crystal  symmetry  system  theory  remark  result  measured
Sc-Pd-Sn compound Sc2Pd3Sn2  R3m  (11-20) slab, film 4.5 angstroms in thickness  HISS  doubtful: it includes the strain energy of another functional's geometry  surface energy 1.3 J/m2  -
cesium platinum selenide Cs2Pt3Se4  Fmmm  -  TASK  -  calculated widest gap near the Fermi level 1.906 eV; calculated gap between filled and empty levels 1.906 eV  -
strontium nickel oxide SrNi4O8  R-3m  F dopant on an O site (site 2 of 2), 1 out of 16  r²SCAN  -  density of states within about 0.4 eV of the Fermi level 0.381 states/eV per atom; spin polarisation near the Fermi level 32.63 %; net spin moment of the cell 4.866 μB; largest spin moment on one atom 1.490 μB  -
U-Bi compound U3Bi4  I-43d  Pb dopant on a Bi site, 12.5% Pb substitution  LDA  -  density of states within about 0.4 eV of the Fermi level 3.080 states/eV per atom; spin polarisation near the Fermi level 76.72 %; net spin moment of the cell 12.35 μB; largest spin moment on one atom 2.011 μB  -
As4 Ba4 Bi1 Pd8 Sb3  Amm2  -  r²SCAN  -  volume 23 Å³/atom  -
Ge2MgSb7Te14  P3m1  middle pair  HSE06  doubtful: the cells may differ in a second way, such as a distortion that only some of them made, so their differences needn't come from the stated change  calculated widest gap near the Fermi level 0.730 eV  -
BeZnS2  I-42d  (110) surface, 5.4 Å film  PBEsol  -  ionization energy 6.4 eV  -
Mg-Ga compound Mg7Ga4  P-6m2  -  HSE06  -  density of states within about 0.4 eV of the Fermi level 0.252 states/eV per atom  -
CaRuB  P4/nmm  neutral Ru vacancy, 24-atom cell  HSE06  -  density of states within about 0.4 eV of the Fermi level 0.411 states/eV per atom  -
Li6Ba4TaNbN8  C2  -  PBEsol  -  volume 15 Å³/atom  -
La-Au-Ga compound LaAuGa2  R-3m  In dopant on a Ga site, 1 out of 16  PET-OMAD-S (machine-learned potential)  -  substitution energy 0.4 eV  -
yttrium scandium aluminum nitride YSc4AlN6  P3m1  Sn dopant on a Sc site (site 3 of 4), 25% Sn substitution  r²SCAN+SOC  -  calculated widest gap near the Fermi level 1.061 eV; calculated gap between filled and empty levels 0.000 eV  -
cesium sodium vanadium iodide Cs2NaVI6  P-3m1  neutral Na self-interstitial, 30-atom cell, chemical potentials of the pure elements  r²SCAN+D3(BJ)-ATM  doubtful: it includes the strain energy of another functional's geometry  formation energy -2.3 eV  -
sodium indium chloride Na3InCl6  R-3  Te dopant on a Cl site, 1 out of 18  SCAN  -  net spin moment of the cell 1 μB; largest spin moment on one atom 0.478 μB  -
lutetium pyrosilicate (Lu2Si2O7)  P41212  neutral vacancy on the O sublattice (site 2 of 4), 44-atom simulation cell  HSE06  -  calculated widest gap near the Fermi level 4.049 eV; calculated gap between filled and empty levels 4.049 eV  undoped Lu2Si2O7 (C2/m): optical gap = 7.15 eV (10 K, exciton peak in synchrotron VUV luminescence excitation)
zirconium lead sulfide Zr5Pb3S  P63/mcm  B dopant on a S site, 1 out of 4  r²SCAN  -  density of states within about 0.4 eV of the Fermi level 0.505 states/eV per atom  -